Calculated properties

AgAlB₄C₄ (P2/m), under uniaxial strain of -0.5% in the [001] direction by PBE => E_strain 0.164 meV/atom, uniaxial stress (tension positive) -0.546 GPa
GaAl3N4 (Pm) by r2SCAN => electron effective mass m* 0.29 m_e
Ta₂WMo₃ (Amm2) by PBE => volume 16.6 Å3/atom
W2MoReS8 (P-6m2), +3% shear strain between [1-100] and [0001] by GFN1-xTB (tight binding) (remark: doubtful: it relaxed to a cell whose proportions differ from the given one's by over 8%) => computed band gap Eg 0.00 eV
Ti₃IrSi₄ (Pm), under uniaxial strain of -3% in the [001] direction by LDA => volume 13.7 Å3/atom
InGa2P2Sb (Imm2), on the lattice of InGa2As2Sb by PBEsol => arithmetic mean of the Voigt and Reuss shear moduli 32.95 GPa, Young's modulus (Voigt–Reuss–Hill average) 78.82 GPa, VRH Poisson's ratio 0.196, longitudinal wave velocity of the polycrystalline aggregate 4.351 km/s, shear sound speed (polycrystalline) 2.675 km/s, ΘD (elastic) 295.4 K
InAl₃AsBi₃ (Cm), (001) in-plane biaxial strain of +2.4%, no out-of-plane cell relaxation by r2SCAN => E_strain 11.72 meV/atom, average in-plane normal stress (+ tensile, − compressive) 2.393 GPa
NbSeTe, freestanding sheet by LDA => E_vac − EF 4.94 eV
MnFeP₂S₆ (C2), under uniaxial strain of +0.75% in the [010] direction by rev-vdW-DF2 => average DOS within approximately ±0.2 eV of the Fermi level 0.716 states/eV per atom, near-EF spin polarization -4.59 %, maximum site-projected spin moment 3.889 μ_B, E_strain 0.227 meV/atom, uniaxial stress (tension positive) 0.552 GPa
ZnSiN₂ (P3m1), under biaxial strain of +1.5% in the (0001) plane by PBEsol => strain along the (0001) plane normal -0.670 %
TaVO₅ (P2/m), fixed TaNbO₅ cell by PBE => computed band gap Eg 0.69 eV
Sc₂AlN₃ (P-3m1) by PBEsol (remark: doubtful: the gap is so narrow that the bands may be inverted) => reciprocal of the direction-averaged inverse hole effective mass 0.425 m_e
α-cristobalite SiO₂ by PBE => computed minimum direct energy gap 5.505 eV [observed: SiO2 (P42/mnm): optical gap = 8.75 eV (single crystal, 290 K, optical absorption threshold)]
KLaTe₂ (R-3m), under uniaxial strain of +3% in the [1-100] direction by HSE06@PBE => computed minimum direct energy gap 2.878 eV
Sr₂OCl₂ (Cmmm) by r2SCAN (remark: doubtful) => reciprocal of the direction-averaged inverse hole effective mass 2.253 m_e
In₈Te₃Se₃S₂ (P3m1), under uniaxial strain of +1.2% in the [1-100] direction by optB88-vdW => E_strain 0.713 meV/atom, uniaxial stress (tension positive) 0.553 GPa
InAlP2 (P-4m2), -0.5% uniaxial strain along [110] by PBE (remark: without LO-TO splitting) => highest optical phonon frequency at Γ 402 1/cm
In₂Ga₂AlP₅ (R3m) by PBE+D3(BJ) => volume 22.5 Å3/atom
Sb2SeTe2 (C2/m), +1% biaxial strain in the (001) plane by PBEsol => volume 30.1 Å3/atom [observed: unstrained Sb2SeTe2 (R-3m): volume = 30.32 Å³/atom (302 K, diffraction)]
Ni2CoPd (P4/mmm) by PET-OMat-S (machine-learned potential) => bulk modulus K 189 GPa
HfZrTi₂Si₄ (Pm) by SevenNet-l3i5 (machine-learned potential) => heat of formation -0.81 eV/atom
MgZnNF (P-6m2), under biaxial strain of -2% in the (0001) plane by PBEsol => E_strain 9.145 meV/atom, average in-plane normal stress (+ tensile, − compressive) -6.188 GPa
Zr₂SnTiO₈ (I-42m) by MACE-MPA-0 (machine-learned potential) => lowest zone-center optical phonon frequency (negative if imaginary) 90.28 1/cm
Ga3Al2SbAs4 (R3m) by MACE-MPA-0 (machine-learned potential) => heat of formation -0.35 eV/atom